At the r²SCAN level, Pa$_2$PtAl$_3$ (#194) shows a magnetic moment per atom of 0.00 μ_B/atom.
According to r²SCAN, half-Heusler ScNiBi has a theoretical E$_g$ of 0.26 eV.
According to HSE06, manganotapiolite (manganese tantalate) has a theoretical E$_g$ (direct) of 3.27 eV, a density of 8.02 g/cc and a signed distance to the hull of all other phases (positive above) of 7 meV/atom. Experimentally, MnTa2O6 (columbite, Pbcn) has a density of 8.02 g/cm³ (X-ray density).
At the r²SCAN+rVV10 level, Li3Sc5S8 (R-3m) shows a bulk modulus B$_0$ of 77 GPa.
At the r²SCAN level, Ca$_3$RhSn$_3$ (#12) shows a shear modulus μ of 27 GPa and a modulus of elasticity in tension of 69 GPa.
At the r²SCAN level, MnRuSn$_4$ (#97) shows an average volume per atom of 20.0 Å^3/atom.
According to r²SCAN, Cu$_2$ZnSnSe$_2$S$_2$ (#42) has an average volume per atom of 21.4 Å^3/atom.
At the DD-RSH-CAM with spin-orbit coupling level, ordered CdTe$_{0.8}$Se$_{0.2}$ (#82) shows a theoretical E$_g$ of 1.65 eV. Measurements on CdTe0.8Se0.2 (alloy, F-43m) find a band gap of 1.43 eV (photoluminescence).
According to r²SCAN, ZrNb3C4 (Pm-3m) has a density of 7.45 g/cc, a signed distance to the hull of all other phases (positive above) of 27 meV/atom, a cohesive energy of the solid of 7.65 eV atom⁻¹ and a DOS at the Fermi level of 0.33 per eV per atom.
According to r²SCAN, AgIn$_2$AsS$_2$ (#119) has a bulk modulus B$_0$ of 58 GPa.
At the r²SCAN level, SrTe3O8 (P42/m) shows a theoretical E$_g$ (direct) of 3.03 eV.
At the r²SCAN+rVV10 level, a neutral cadmium vacancy (VCd) in ordered Hg$_{0.2}$Cd$_{0.8}$Te (#82) shows a M$_{tot}$(with vacancy) − M$_{tot}$(pristine) of 0.00 Bohr magnetons.
At the r²SCAN+rVV10 level, ottemannite tin sesquisulfide (#62) shows a bulk modulus B$_0$ of 30 GPa.
At the r²SCAN level, Mg$_4$V$_2$O$_9$ (#165) shows a shear modulus μ of 71 GPa and a modulus of elasticity in tension of 188 GPa.
According to HSE06+D3, InGeSe$_3$ (#162) has a formation enthalpy of -0.50 eV atom⁻¹.
According to r²SCAN, the (01-15) surface of Mg2RhCu3 (R-3m) has a workfunction of 4.17 eV.
According to HSE06+TS (on r²SCAN+rVV10's structures), BiSnO$_2$Cl (#107) (scheme: MBD-FI, parts: layers) has a HSE06 exfoliation energy E$_{exf}$ with TS dispersion correction of 24.2 meV/Å².
At the r²SCAN level, a (111) slab of Sc$_{11}$Os$_4$ (#225) shows a surface energy γ of 1.48 J/m2.
According to r²SCAN, La24Ti11SnO60 (Pm) has a magnetic moment per atom of 0.00 μ_B/atom.
At the the study of a defect (r²SCAN, along one configuration coordinate) level, a substitutional lithium impurity at the zinc site (LiZn) in Zn$_2$SiO$_4$ (zinc silicate) (#148) shows a HR factor of the defect of 15.6 and a RT width of the acceptor PL band of 0.742 eV.
At the r²SCAN level, a (10-17) slab of Ti$_4$ZnN$_2$ (#166) shows a surface energy γ of 1.74 J/m2.
According to r²SCAN, La$_2$Ni$_3$Rh (#166) has a bulk modulus B$_0$ of 119 GPa.
According to the study of doping limits (r²SCAN, against HSE06's band edges), chalcopyrite magnesium silicon phosphide has an E$_{CBM}$ − E$_{pin}$ for n-type doping of -0.437 eV and a p-type doping limit above the VBM of 0.29 eV.
According to r²SCAN+rVV10, Hf$_2$Ge (#140) has a magnetic moment per atom of 0.00 μ_B/atom.
According to r²SCAN, Ca$_4$Al$_6$O$_{12}$S (#217) has a formation enthalpy of -3.24 eV atom⁻¹.
At the r²SCAN level, a (11-23) slab of Mg$_9$Ge$_5$ (#176) (remark: on (11−23), C next to Mg, H to Ge) shows an E$_{ads}$(dissociated CH$_4$, adjacent fragments, r2SCAN) of -0.22 eV.
At the r²SCAN level, TaReSi (#62) shows a formation enthalpy of -0.45 eV atom⁻¹.
According to r²SCAN, PbTcO$_3$ (#74) has a highest magnetic moment on any atom of 1.53 Bohr magnetons, a saturation magnetisation μ_0M_s of 0.00 T and a min(E$_{non}$-FM) − E$_{FM}$ of -307 meV per magnetic atom.
According to r²SCAN+rVV10, TaRu$_4$Ga$_3$ (#139) has a shear modulus μ of 122 GPa and a modulus of elasticity in tension of 315 GPa.
At the PET-MAD, on structures that it relaxed and DFT didn't level, a (102) slab of MnCoAl$_2$ (#123) (remark: on (102), next to Mn) shows a CH$_4$ dissociation barrier starting from the gas-phase molecule, with energies and relaxed structures from a machine-learned interatomic potential of 0.70 eV and a transition-state energy E$_{TS}$ for dissociative adsorption of CH$_4$ (ML force field for both relaxation and energies) of 0.70 eV.
According to GGA-PBEsol, a (111) slab of CuPt$_5$S$_8$ (#216) has a surface energy γ of 0.69 J/m2.
According to r²SCAN, CuNbO$_3$ (#12) has an average volume per atom of 13.8 Å^3/atom. Experimentally, it has a volume of 13.54 Å³/atom (diffraction).